Calculated properties

Crystal, Space group, System, experiment, Functional, Remark, Result
KPb₂Cl₅, P2₁/c, -, -, r2SCAN+rVV10, it relaxed far from the starting structure, formation energy per atom -1.69 eV atom⁻¹
Ce₆Si₄S₁₇, P1̄, -, -, BLYP, -, spin moment of cerium 1.02 μB
rhombohedral BiI₃, -, -, volume = 42.23 Å³/atom (diffraction), DFT-PBEsol, -, atomic volume 43.2 Å³ per atom
anti-ReO3 Cu₃N, -, -, -, rev-vdW-DF2, the highest polar mode's, zone-center transverse-optic mode frequency ω_TO 645 cm-1
NaV₂O₄, C2/c, -, -, vdW-DF-cx, -, longitudinal acoustic velocity (v_L) 6.21 km s⁻¹; shear-wave speed 3.27 km s⁻¹; T_D 454 K
YbAl2, Fd-3m, on the r2SCAN structure, -, RPA, -, formation energy per atom -0.53 eV atom⁻¹
pyrite-type RhSe₂, -, -, -, DFT-PBEsol, -, formation energy per atom -0.46 eV atom⁻¹
TiBr₂, P3̄m1, -, -, HSEsol, -, calculated direct band gap 2.52 eV
Al₂Mo₃O₁₂, P2₁/c, -, -, PBE+U, -, high-frequency dielectric constant 3.13
pyrite FeS2, Pa-3, on the r2SCAN structure, -, DD-RSH-CAM, -, calculated direct band gap 2.64 eV
Pt₂Al₃, P3̄m1, -, "a = 4.208, c = 5.172 Å (Ni2Al3 type)", vdW-DF2, -, unit-cell parameter a 4.308 Å; lattice parameter c 5.404 Å
orthorhombic ZnAs, -, on the r2SCAN structure, band gap = 0.9 eV (diffuse reflectance), PBEsol-1/2, -, calculated bandgap 0.63 eV
Pb5Ge3O11, P3, -, "C33 = 93 GPa (298 K, ultrasonic pulse superposition), C44 = 22.3 GPa (298 K, ultrasonic), C66 = 21.3 GPa (298 K, ultrasonic pulse superposition)", B3LYP, -, elastic constant C33 58.4 GPa; elastic constant C44 17.1 GPa; elastic constant C66 19.4 GPa
GdFe3(BO3)4, R32, -, -, optB86b-vdW, -, bulk modulus B_0 166 GPa
ICl, P2₁/c, -, -, DFT-r2SCAN, -, calculated bandgap 1.95 eV
lakargiite (CaZrO₃), -, -, "bulk modulus = 154 GPa (GdFeO3-type perovskite, isothermal, from high-pressure compression)", DFT-r2SCAN, -, bulk modulus B_0 163 GPa
rhodochrosite (MnCO3), R-3c, -, "volume = 10.29 Å³/atom (295 K, diffraction)", revPBE, -, atomic volume 11.0 Å³ per atom
chalcopyrite CuAlS2, I-42d, -, -, r2SCAN+rVV10, -, elastic constant C33 126 GPa; elastic constant C44 52.4 GPa; elastic constant C66 51.7 GPa
Heusler Fe₂MnSi, -, -, saturation moment per atom = 0.625 μB (isothermal magnetization at 100 K), revPBE+D3, in its own antiferromagnetic order, net magnetic moment μ 0.00 μB/atom
HgIn₂Te₄, I4̄2m, on the r2SCAN+D4 structure, "electronic permittivity = 8.53 (defect stannite, single crystal, along c, 300 K, infrared reflectivity)", DFT-r2SCAN, -, high-frequency dielectric constant 9.73
trippkeite (CuAs₂O₄), -, -, -, PBE0, -, spin moment of copper 0.76 μB
PtHg₂, P4/mmm, -, "Debye temperature = 167 K (tetragonal, from recoil-free fraction, two-phase HgPt + Hg2Pt sample, 199Hg Mössbauer spectroscopy)", r2SCAN+rVV10, -, longitudinal acoustic velocity (v_L) 3.16 km s⁻¹; shear-wave speed 1.43 km s⁻¹; T_D 168 K
Ru₂VSi, Fm3̄m, -, -, optB86b-vdW, in its own antiferromagnetic order, net magnetic moment μ 0.00 μB/atom
cubic InAs, F4̄3m, -, zone-centre TO phonon = 6.57 THz (cubic), vdW-DF2, -, zone-center transverse-optic mode frequency ω_TO 181 cm-1